| Crystal | Symmetry | Method | Average volume per atom [Å3/atom] | experiment |
|---|---|---|---|---|
| Zr3NiRhPdAl3 | P-6 | r2SCAN meta-GGA | 16.9 | - |
| Sr3Ag2Sc2O5S2 | I4/mmm | r2SCAN meta-GGA | 16.4 | - |
| Sc3Ni8Sn | P3m1 | r2SCAN meta-GGA | 13.4 | - |
| Rb2(AsF6)F2 | C2/m | r2SCAN meta-GGA | 19.2 | - |
| NiCo2SiO4 | Cm | r2SCAN+U | 11.3 | - |
| FeRh3Ga2 | P4/mmm | r2SCAN meta-GGA | 13.4 | - |
| Nd2USe5 | Pnma | r2SCAN+rVV10 | 25.6 | - |
| ordered Cs0.5Li0.5HgBr3 | R-3 | r2SCAN+rVV10 | 35.7 | - |
| RbAu2P | Cmcm | r2SCAN+rVV10 | 28.2 | - |
| SrPdBr4 | I-4m2 | r2SCAN+rVV10 | 32.4 | - |
| Pd13Ga5 | C2/m | r2SCAN meta-GGA | 14.7 | - |
| SrMnF6 | P-31c | r2SCAN+U | 14.5 | - |
| La2MgZn4In3 | P-4m2 | r2SCAN meta-GGA | 22.8 | - |
| Yb2Tl | Pnma | r2SCAN meta-GGA | 29.4 | volume 31.13 Å³/atom (diffraction) |
| Cs2NiGeBr6 | Fm-3m | r2SCAN+U+rVV10 | 30.5 | - |
| NH4PO2N2H4 | P21/c | r2SCAN+rVV10 | 8.4 | - |
| VRhIrZn | Pmm2 | r2SCAN meta-GGA | 13.5 | - |
| RbCaInF6 | Imma | r2SCAN meta-GGA | 19.9 | - |
| LiPtBe4 | F-43m | r2SCAN meta-GGA | 9.4 | - |
| C3BiH9 | P-1 | r2SCAN+rVV10 | 10.4 | volume 11.32 Å³/atom (150 K, diffraction) |
| Rb2PdBi2 | Cmcm | r2SCAN+rVV10 | 36.3 | - |
| Gd4Ni13C4 | Cmmm | r2SCAN meta-GGA | 12.8 | - |
| Sc5CoPd4 | P4/mmm | r2SCAN meta-GGA | 17.4 | - |
| Ti4C2BiS | P-6m2 | r2SCAN meta-GGA | 14.2 | - |